Simulation summary

PBEsol+D3(BJ) predicts that trigonal Se (space group P3221) (+0.8% biaxial strain in the (10-10) plane) (remark: without LO-TO splitting) has a top zone-centre optical mode of 191 cm^-1. Experiment gives unstrained Se (chain-structured selenium, P3121) a highest zone-centre phonon of 236 cm⁻¹ (powder, Raman spectroscopy).